Formula; Symmetry; System; experiment; Theory; Remark; Result
RuBO3; R-3c, no. 167; -; -; HSE06 hybrid DFT; -; theoretical smallest valence-to-conduction band separation at the same k-point 2.33 eV
V2Co3Sn2; R3m; -; -; r2SCAN meta-GGA; -; average volume per atom 14.5 Å³ per atom
Sb4Si3O12; C2, no. 5; -; -; r2SCAN meta-GGA; -; "pressure derivative of the average refractive index (dn/dP) 40.95 10⁻³ per GPa; maximum stress-optic coefficient 35.61 per TPa; highest AO figure of merit for longitudinal acoustic waves 57.46 10⁻¹⁵ s³/kg; maximum Brillouin figure of merit n⁷p²/(ρv) 933.1 10⁻⁹ m² s/kg"
CaSi4(CN2)3N4; P2, no. 3; -; -; PBE0; -; average volume per atom 13.7 Å³ per atom
Cr2PN3; Cmc21; -; -; r2SCAN meta-GGA; -; average volume per atom 10.4 Å³ per atom
ScMg2AlB8; P6/mmm; -; -; r2SCAN meta-GGA; -; net spin moment 0.00 μ_B/atom
WMoO6; P-1, no. 2; gap: HSE06, wavelength: 248, period: 100, width: 27, height: 150; -; Meep, on r2SCAN+U with the gap of HSE06; -; "polarization extinction ratio (PER) of the wire grid at 248 nm 50.7 dB; TM transmittance of the wire-grid polarizer at 248 nm 50 %"
SiTeSe; I2_12_12_1, no. 24; -; -; r2SCAN+rVV10; -; average volume per atom 29.5 Å³ per atom
KZnCrO4F; Pna2_1, no. 33; -; -; HSE06 hybrid DFT; -; theoretical smallest valence-to-conduction band separation at the same k-point 3.82 eV
PdPt3Si4S4; R3; -; -; r2SCAN+rVV10; -; "shear elastic modulus 88 GPa; E 223 GPa"
SrBeSi; P6_3/mmc, no. 194; -; -; r2SCAN meta-GGA; -; ΔEf -0.33 eV/atom
La13Bi11O24Se12; Amm2; -; -; HSE06 hybrid DFT; -; "theoretical fundamental gap including spin–orbit effects 2.53 eV; volumetric mass density 7.74 g/cc; energy above the convex hull of competing phases 2 meV/atom"
Ho13Cr5Sb6O42; C2/m, no. 12; temperature: 300; -; Boltzmann equation in r2SCAN+U; without scattering by spins; average lattice thermal conductivity at 300 K (r2SCAN+U) 2.25 W/mK
CsKIn2Sb8; Pmn2_1, no. 31; -; -; AMSET without the carriers' screening of phonons (r2SCAN's bands fitted to HSE06's, with spin-orbit coupling); -; "Seebeck coefficient calculated with AMSET at 600 K and an electron concentration of 10¹⁹ cm⁻³ -248 μV/K; polar optical phonon scattering rate of electrons in the pure crystal at 600 K 43.3 per ps"
K2ZrO3; P63/mcm; -; K2ZrO3 (Pnma): volume = 18.20 Å³/atom (diffraction); HSE06+D3; -; average volume per atom 14.7 Å³ per atom
Ti3InO; Pm-3m, no. 221; -; -; r2SCAN meta-GGA; -; "volumetric mass density 6.14 g/cc; energy above the convex hull of competing phases 52 meV/atom; cohesive energy (E_coh) 5.10 eV/atom; electronic density of states at the Fermi level N(EF) 0.64 per eV per atom"
Tl2SnI6; Fm-3m, no. 225; (111) facet; -; r2SCAN meta-GGA; -; VBM depth below vacuum 6.27 eV
K6MnZrTiO4F8; C2/m, no. 12; -; -; r2SCAN+rVV10; -; "maximum atomic magnetic moment μ_max 4.14 μ_B; magnetic polarization J 0.00 T; energy by which FM order is favored over the best competing order -40 meV per magnetic atom"
LiNbO3-type ZnTiO3; R3c; -; -; HSEsol; -; average volume per atom 10.0 Å³ per atom
samarium disulfide (SmS2); C2/m, no. 12; -; -; r2SCAN, harmonic; -; "lowest zone-center optical phonon frequency from r2SCAN (imaginary modes shown as negative) 69 cm-1; r2SCAN frequency of the highest-lying Γ phonon before the LO-TO correction 511 cm-1; DFT (r2SCAN) frequency of the lowest-lying period-doubling lattice mode (imaginary taken as negative) 49 cm-1; largest imaginary phonon frequency (r2SCAN, given as negative, 0 if none) 0 cm-1; ω_max (r2SCAN) 511 cm-1; ⟨ωph⟩ (r2SCAN) 197 cm-1"
HoV6Sn6; P6/mmm, no. 191; (0001) facet; -; r2SCAN meta-GGA; -; surface energy σ 1.39 J/m²
calcium dichloride (CaCl2); P4_2/mnm, no. 136; -; CaCl2 (Pnnm): band gap = 10.5 eV (single crystal, XPS and quantum yield); r2SCAN meta-GGA; -; theoretical smallest valence-to-conduction band separation at the same k-point 5.93 eV
Ba4MgGe2N6; Fddd, no. 70; (010) facet; -; r2SCAN meta-GGA; -; surface energy σ 0.74 J/m²
NaTa2CN2; P-3m1, no. 164; -; -; r2SCAN, for the best-conducting or the mean polarisation; above a zero of ε1 at 0.97 eV that is too damped to count; energy of the lowest-lying plasmon mode for the most conducting or the mean polarization 8.95 eV